Computed values

Crystal, Space group, System, Method, Remark, Result, observed
thiospinel ZnCr2S4, -, -, B3LYP, -, theoretical band gap 2.06 eV, -
monoclinic Ba2TiO4 (barium titanium oxide), "P21/c, No. 14", -, PBE0, -, formation energy -3.15 eV/atom, formation enthalpy -2243 kJ/mol
calcite-type MgCO3, -, -, B3LYP, -, theoretical band gap 7.41 eV, -
gamma-CuI, "F-43m, No. 216", after r2SCAN+rVV10 structural relaxation, HSE06 with spin-orbit coupling, -, theoretical least direct gap 2.49 eV, band gap 3.0 eV (approximate)
cubic PbF2 (lead fluoride), "Fm-3m, No. 225", -, LDA, "of the electrons alone, at long wavelengths", refractive index 1.86; birefringence 0.000, "refractive index 1.818 (cubic, single crystal, at 400 nm)"
diaspore (AlO(OH)), "Pnma, No. 62", -, PBE+D3, -, elastic constant C33 266 GPa; elastic constant C44 93.3 GPa; elastic constant C66 125 GPa, -
fluorite UO2, -, -, optB86b-vdW, -, volume 13.1 Å³/atom, volume 13.63 Å³/atom (diffraction)
calcite-type GaBO3, R-3c, -, HSE, -, lattice constant a 4.571 Å; lattice constant c 14.255 Å, "a = 4.566, c = 14.176 Å (100 K, diffraction)"
1T-PtS2, -, -, BLYP, it relaxed far from the starting structure, formation energy -0.36 eV/atom, formation enthalpy -26 kcal/mol (298 K)
beta-RuP4, P-1, -, r²SCAN, -, lattice constant a 4.731 Å; lattice constant b 7.167 Å; lattice constant c 7.544 Å; cell angle α 111.09 degrees; cell angle β 90.39 degrees; cell angle γ 100.51 degrees, "a = 4.713 Å (diffraction, on the paper's own axes)"
monoclinic CuO, -, -, optB88-vdW, -, magnetic moment 0.00 μB/atom, -
tetragonal NaBH4, "P42/nmc, No. 137", -, LDA, -, bulk modulus 27 GPa, bulk modulus 22.2 GPa (tetragonal)
paraelectric SbSI, Pnma, on the r2SCAN+rVV10 structure, HISS, -, theoretical least direct gap 2.66 eV, "smallest direct gap 1.88 eV (paraelectric, along c, 298 K, E parallel to c, absorption edge)"
cubic GaNb4S8 (gallium niobium sulfide), "F-43m, No. 216", -, r²SCAN+rVV10, -, spin moment of Nb 0.00 μB, -
cubic LiF (lithium fluoride), "Fm-3m, No. 225", -, vdW-DF3-opt2, -, volume 8.1 Å³/atom, volume 8.17 Å³/atom (diffraction)
β-CdTeO3, -, -, revPBE, -, volume 16.8 Å³/atom, "volume 14.95 Å³/atom (293 K, diffraction)"
tetragonal Ba2TbNbO6 (barium terbium niobium oxide), "I4/m, No. 87", -, B3LYP, -, lattice constant a 6.023 Å; lattice constant c 8.577 Å, "a = 5.984, c = 8.482 Å (diffraction)"
tetragonal CeRu2Si2 (cerium ruthenium silicide), "I4/mmm, No. 139", -, HSEsol, -, bulk modulus 141 GPa, -
orthorhombic Ca2CuO3 (calcium copper oxide), "Immm, No. 71", -, revPBE, -, isotropic shear modulus 55.6 GPa; isotropic Young's modulus 141 GPa; isotropic Poisson's ratio 0.270; elastic constant C11 163 GPa; elastic constant C12 24.4 GPa; elastic constant C13 41.7 GPa, -
monoclinic Na2CdGe2Se6, "Cc, No. 9", after r2SCAN+rVV10 structural relaxation, PBE0, -, theoretical least direct gap 3.11 eV, -
orthorhombic Ba2GdInTe5 (barium gadolinium indium telluride), "Cmc21, No. 36", -, vdW-DF3-opt2, in its own antiferromagnetic order, magnetic moment 0.00 μB/atom, -
pyrophanite (MnTiO3), -, -, revPBE, -, spin moment of Mn 3.98 μB, "ordered moment 4.55 μB (powder, for Mn, 4.2 K, neutron diffraction)"
orthorhombic Tb4GaSbS9, "Aea2, No. 41", -, r²SCANh, 4f levels left out, theoretical band gap 3.18 eV, band gap 2.44 eV (orthorhombic)
cubic Co3O4 (cobalt oxide), "Fd-3m, No. 227", -, HSEsol, the highest of several, LO phonon at Γ 761 cm⁻¹, -